Simulation summary

formula	symmetry	system	method	remark	result	experimental value
HgCu<sub>2</sub>GeS<sub>4</sub>	C2	-	HSE	-	theoretical band gap 1.27 eV	HgCu2GeS4 (high-temperature orthorhombic, Pmn21): band gap 1.6 eV
CrAgNaO<sub>4</sub>	I-4	-	HSE	-	density 3.287 g/cm³; mean distance to the nearest neighbour 1.833 Å; lattice constant a 5.466 Å; lattice constant c 8.349 Å; mean distance from the Na site to its 4 nearest neighbours 2.316 Å	-
RuCu3Al6	P3m1	+2.4% shear strain between [1-100] and [0001]	HSE	-	theoretical band gap 0.00 eV	-
Co<sub>2</sub>RhSc<sub>3</sub>	I4/mmm	I4/mmm-type order, 67% pairs of dissimilar atoms	PET-OMat-S (machine-learned potential)	-	volume 15.8 Å³ per atom	-
Mo8Cr	I4/mmm	-1% biaxial strain in the (001) plane	r2SCAN+rVV10	-	volume 14.9 Å³ per atom	-
EuFCl	P4/nmm	uniaxial strain ε = -1% along [001]	r²SCAN	-	mean electron mass 0.70 electron masses	-
ZrWMo2S8	P-6m2	-	r²SCAN	-	density of states within about 0.4 eV of the Fermi level 0.121 states/eV per atom	-
SnSrS<sub>2</sub>	R-3m	-	GGA-PBEsol	doubtful	static permittivity 42.2	-
Mn3Pt12Cu	P4/mmm	-	SevenNet-0 (machine-learned potential)	-	bulk modulus 218 GPa	-
H<sub>8</sub>Ni<sub>3</sub>P<sub>2</sub>O<sub>12</sub>	P2<sub>1</sub>/c	-	HSE	-	mean distance from the Ni site to its first shell of neighbours 2.079 Å	-
CdTi<sub>2</sub>I<sub>4</sub>	C2/m	+0.8% isotropic strain within the (001) plane	GGA-PBEsol	-	energy relative to the unstrained cell 0.162 meV/atom; mean in-plane stress, positive in tension 0.331 GPa	-
Fe3Pt	Immm	-	PET-OMat-S (machine-learned potential)	-	volume 13.0 Å³ per atom	Fe3Pt (Pm-3m): volume 14.49 Å³/atom (diffraction)
Ba4Sn3Ge9	Cm	-1.6% uniaxial strain along [001]	HSE	-	density of states within about 0.4 eV of the Fermi level 0.348 states/eV per atom; energy relative to the unstrained cell 1.423 meV/atom; uniaxial stress, positive in tension -1.130 GPa	-
CoNi<sub>3</sub>V<sub>4</sub>	P4/mmm	-	r²SCAN	-	density of states within about 0.2 eV of the Fermi level 1.352 states/eV per atom	-
UCs<sub>2</sub>O<sub>2</sub>Br<sub>4</sub>	C2/m	-	HSE06+BSE	doubtful	binding energy of the lowest direct exciton 1.917 eV; energy of the lowest bright exciton 2.150 eV	-
WNiO<sub>4</sub>	P2/c	2 GPa	PBEsol+DMFT	-	largest lasting moment of a d shell in the paramagnet 1.827 μB; largest instantaneous moment of a d shell 1.880 μB	-
Pt6AgAu	P4/mmm	-1.5% biaxial strain in the (001) plane	TPSS	-	density of states within about 0.2 eV of the Fermi level 0.941 states/eV per atom	-
AlIrZrBe	F-43m	-	HSE	-	mean electron mass 1.27 electron masses	-
Cu4LiAl	C2/m	-	r²SCAN	-	volume 12.0 Å³ per atom	-
NbTi<sub>2</sub>ScO<sub>7</sub>	Cmcm	in the unit cell of Lu<sub>2</sub>ScNbO<sub>7</sub>	r²SCAN	-	density of states within about 0.4 eV of the Fermi level 0.237 states/eV per atom; spin polarisation near the Fermi level 76.37 %; largest spin moment on one atom 0.824 μB	-
AlGa<sub>6</sub>As<sub>6</sub>Sb	R3m	+1.5% isotropic strain within the (11-20) plane	r²SCAN	-	volume 24.1 Å³ per atom	-
HgGeTe	P3m1	-	r2SCAN+rVV10	-	elastic constant C13 17.61 GPa; elastic constant C33 30.46 GPa; elastic constant C44 15.94 GPa; Poisson's ratio (Hill average) 0.247; longitudinal speed of sound in a polycrystal 2.234 km/s; transverse speed of sound in a polycrystal 1.294 km/s	-
HgAl2Po4	I-4	+1% biaxial strain in the (001) plane	r²SCAN	-	volume 36.1 Å³ per atom	-
C<sub>6</sub>Br<sub>4</sub>S<sub>4</sub>	P2<sub>1</sub>/c	-	r2SCAN+D3(BJ)	-	volume 21.8 Å³ per atom	-
AlRh<sub>2</sub>Ta	P4/mmm	uniaxial strain ε = -2% along [110]	BEEF-vdW	-	volume 14.7 Å³ per atom	-
Pb<sub>3</sub>P<sub>2</sub>Se<sub>6</sub>	P-3	uniaxial strain ε = -1% along [1-100]	HSE	-	volume 28.8 Å³ per atom	-
orthorhombic LuGa2Al4P7	Imm2, #44	-	PET-OMAD-S (machine-learned potential)	without LO-TO splitting	top optical phonon 461 cm⁻¹	-
Tl2HgSnS4	C2	-	DFT-LDA	doubtful: it includes the strain energy of another functional's geometry	energy of formation -0.35 eV per atom	-
Mg2CuF8	C2/m	-	SevenNet-0 (machine-learned potential)	-	energy of formation -2.31 eV per atom	-
RuO<sub>4</sub>	C2/c	-1% isotropic strain within the (001) plane	HSE06+D3	-	volume 16.1 Å³ per atom	-
BeNaKGeCl<sub>6</sub>	R3	+2% (0001) biaxial strain, out-of-plane dimension fixed	r2SCAN+D3(BJ)	-	theoretical smallest direct gap 4.749 eV	-
IrCaO<sub>3</sub>	P6<sub>3</sub>22	+1.5% (0001) biaxial strain, out-of-plane dimension fixed	HSE	-	theoretical band gap 0.00 eV	unstrained IrCaO3 (post-perovskite, Cmcm): band gap 0.34 eV (resistivity)